Simulation summary

Mo3Co3Ge2Si (space group P-6) by PET-OMat-S (machine-learned potential) -> volume 13 Å³ per atom
In<sub>4</sub>GaPAs<sub>4</sub> (space group I4mm) by SevenNet-l3i5 (machine-learned potential) -> volume 23 Å³ per atom
TiMoCo<sub>4</sub> (space group F-43m), under uniaxial strain of +1% in the [111] direction by EAM (force field) -> volume 13 Å³ per atom
InBe<sub>4</sub>Au<sub>3</sub> (space group R3) by r2SCAN meta-GGA -> volume 14 Å³ per atom
MoNbTa$_{2}$P$_{4}$ (space group P3m1) by AM05 -> volume 15 Å³ per atom
Co<sub>2</sub>InNi (space group Cmmm) by DFT (PBEsol) -> volume 13 Å³ per atom
GdTlW<sub>2</sub>O<sub>8</sub> (space group C2/c) by PBE+U -> volume 14 Å³ per atom
PtPdGeSi (space group P21/m) by MACE-MPA-0 (machine-learned potential) -> volume 16 Å³ per atom
Mn<sub>2</sub>PtNi<sub>5</sub> (space group P4/mmm) by r2SCAN meta-GGA -> volume 12 Å³ per atom
SiSn (space group P63/mmc) by GFN1-xTB (tight binding) (remark: doubtful: it relaxed to a cell whose proportions differ from the given one's by over 8%) -> volume 19 Å³ per atom
ordered CsI<sub>0.5</sub>Br<sub>0.5</sub> (space group Fm-3m), +1.6% isotropic strain within the (001) plane by DFT (PBE) -> volume 49 Å³ per atom
Li<sub>2</sub>HgBi (space group F-43m) by DFT (PBEsol) -> volume 22 Å³ per atom
Zn<sub>4</sub>InScO<sub>7</sub> (space group P6<sub>3</sub>/mmc), +2% isotropic strain within the (0001) plane by DFT (PBE) -> volume 13 Å³ per atom
NbSbBr (space group P3m1) by PBE+D3(BJ) -> volume 23 Å³ per atom
Lu<sub>2</sub>CuGa<sub>8</sub> (space group P4/mmm) by DFT (PBE) -> volume 18 Å³ per atom
spinel CuCo<sub>2</sub>S<sub>4</sub> by SevenNet-0 (machine-learned potential) -> volume 15 Å³ per atom [observed: volume 15.14 Å³/atom (diffraction)]